Simulation summary

Compound  Space group  System  Theory  Remark  Result  expt.
Nb5Ni  Cmmm  -2% biaxial strain in the (001) plane  DFT (PBEsol)  without LO-TO splitting  ω_max(Γ) 256 cm^-1  -
N  C2/c  +2% uniaxial strain along [001]  rev-vdW-DF2  -  strain energy 0.356 meV per atom; uniaxial stress (tension positive) -0.044 GPa  -
Ba2CuSe3  Immm  -  mBEEF  -  computed energy gap 0.00 eV  -
Na3PS4  Pmn2_1  -  DFT (PBEsol)  -  V/N 25.7 Å³/atom  Na3PS4 (P-421c): volume 21.44 Å³/atom (300 K, diffraction)
BaCa2LaAu  P4/mmm  -  MACE-MPA-0 (machine-learned potential)  -  V/N 41.3 Å³/atom  -
MgSe2  R-3m  +3.6% (0001) biaxial strain, out-of-plane dimension fixed  DFT (PBEsol)  without LO-TO splitting  ω_max(Γ) 262 cm^-1  -
Ba2SiO4  I4/mmm  -  WC  -  computed minimum direct band gap 3.204 eV  -
RuNi3Si8  Pm-3m  (001) biaxial strain, ε = +0.8%  r2SCAN meta-GGA  -  crystal density 5.146 g cm⁻³; avg. NN distance r_NN 2.350 Å; minimum first-shell distance around Ru 2.405 Å; distance from Ru to its farthest first-shell neighbor 2.405 Å; perpendicular strain ε_⊥ along the (001) normal -1.142 %  -